At the PBEsol+DMFT level, FeCo3Al2 in P4/mmm (+1% uniaxial strain along [001], other dimensions held) shows a largest lasting moment of a d shell in the paramagnet of 2.531 μB and a largest instantaneous moment of a d shell of 2.755 μB.
At the r2SCAN meta-GGA level, potassium metaniobate in No. 99 shows a formation energy of -2.83 eV/atom. Experimentally, KNbO3 (orthorhombic perovskite, Amm2) has a formation enthalpy of -1336 kJ/mol, or -2.769 eV/atom (powder, 298 K, oxide melt solution calorimetry with thermochemical cycle).
At the PET-MAD-S 1.6+D3(BJ) (machine-learned potential) level, CO2 in P42/mnm (at 2 GPa) shows a lowest optical phonon at the zone centre (negative if imaginary) of 125.8 cm⁻¹.
According to TM, GaSbSe in No. 8 has a computed band gap of 1.24 eV.
At the DFT (PBEsol) level, the Ta-Cu compound TaCu3 in No. 225 shows a formation energy of 0.11 eV/atom.
According to DFT-LDA, the Ti-Sn compound Ti3Sn in No. 221 ((001) plane strained biaxially by +1.6%, remaining dimensions unchanged) (remark: doubtful: the average over energy may be far from the value at the Fermi level itself, and can even change the other way) has a density of states within about 0.2 eV of the Fermi level of 1.485 states/eV per atom.
According to SevenNet-0 (machine-learned potential), PbZn5Te6 in P3m1 has a volume of 31.9 Å³/atom.
According to DFT-LDA, C7H3IN4 in No. 4 (under an applied pressure of 4.5 GPa) has a hole mass (harmonic mean over directions) of 0.918 m_e.
At the DFT (PBEsol) level, Fr5BrClI3 in No. 2 (P1 ordering, 42% unlike pairs) shows an electron effective mass of 0.31 m_e.
At the r2SCAN meta-GGA level, LaBi2O4Cl in No. 123 (+1% isotropic strain within the (001) plane) shows a hole mass (harmonic mean over directions) of 1.107 m_e, a median energy of the optical transitions of 6.614 eV, an energy relative to the unstrained cell of 2.148 meV/atom and a mean in-plane stress, positive in tension of 2.121 GPa.
According to r2SCAN meta-GGA, Ga7P4Sb3 in No. 160 (+1.5% isotropic strain within the (11-20) plane) has a strain normal to the (11-20) plane of -0.808 %.
At the HSE06+D3 level, elemental sulfur in No. 154 (under an applied pressure of 1.5 GPa) shows an electron effective mass of 0.70 m_e.
According to DFT (PBEsol), the barium calcium oxide Ba4CaO5 in No. 87 has a hole mass (harmonic mean over directions) of 0.922 m_e, a shear modulus (Hill average) of 39.70 GPa, a Young's modulus (Hill average) of 101.9 GPa, an elastic constant C11 of 135.8 GPa and an elastic constant C12 of 54.70 GPa.
At the r2SCAN meta-GGA level, the nickel zirconium tin oxide Ni2ZrSnO6 in No. 146 (FM state) shows a magnetic moment of 0.40 μB/atom.
At the DFT (PBEsol) level, CrPt6Al in P4/mmm shows a formation energy of -0.46 eV/atom.
According to DFT (PBEsol), the Fe-Mn-Pt compound FeMn2Pt3 in No. 156 (remark: not the ground state) has a volume of 14.0 Å³/atom.
At the MACE-MPA-0 (machine-learned potential) level, the Sc-Rh-Pd compound Sc5RhPd4 in No. 123 shows an elastic constant C44 of 43.05 GPa, a Poisson's ratio (Hill average) of 0.346, a longitudinal speed of sound in a polycrystal of 4.704 km/s, a transverse speed of sound in a polycrystal of 2.281 km/s and an elastic Debye temperature of 291.8 K.
According to DFT (PBEsol), La4AlSiNO8 in No. 14 (remark: doubtful) has a hole mass (harmonic mean over directions) of 3.074 m_e.
According to HSE06+D3, paraguanajuatite (dibismuth triselenide) (uniaxially strained by +0.5% along [11-20]) has a lattice constant c of 29.45 Å, a density of 7.458 g/cm³, a mean distance to the nearest neighbour of 2.884 Å, a shortest distance from Se to its first shell of neighbours of 2.838 Å, a longest distance from Se to its first shell of neighbours of 3.070 Å and a mean transverse strain of -0.159 %. As measured, unstrained Bi2Se3 (hexagonal, R-3m) has a density of 7.5 g/cm³ (298 K). As measured, unstrained Bi2Se3 (rhombohedral, R-3m) has a = 4.14, c = 28.701 Å (300 K, hexagonal setting, powder XRD).
At the SevenNet-0+D3(BJ) (machine-learned potential) level, the strontium calcium bismuth oxide SrCa4Bi2O2 in No. 25 shows a shear modulus (Hill average) of 23.85 GPa, a Young's modulus (Hill average) of 62.16 GPa, a Poisson's ratio (Hill average) of 0.303, a longitudinal speed of sound in a polycrystal of 4.034 km/s, a transverse speed of sound in a polycrystal of 2.144 km/s and an elastic Debye temperature of 244.5 K.
At the r2SCAN+D3(BJ)-ATM level, La3Cu2Zn4 in C2/m (+2.4% shear strain between [100] and [010]) shows a density of states within about 0.2 eV of the Fermi level of 0.766 states/eV per atom, an energy relative to the unstrained cell of 0.801 meV/atom and a shear stress of 0.492 GPa.
At the r2SCAN meta-GGA level, Li2BaAsP in I4mm shows an electron effective mass of 0.41 m_e.
At the DFT-LDA level, the scandium gallium nitride ScGaN2 in No. 156 (under an applied pressure of 1.5 GPa) shows a computed smallest direct gap of 2.325 eV.
At the HSE06 hybrid DFT level, the V-Au compound VAu4 in No. 12 ((001) plane strained biaxially by -2.4%, remaining dimensions unchanged) shows a magnetic moment of 0.00 μB/atom. When unstrained VAu4 (I4/m) is measured, the saturation moment per atom is 0.2 μB (0 K, approximate value, ordered alloy).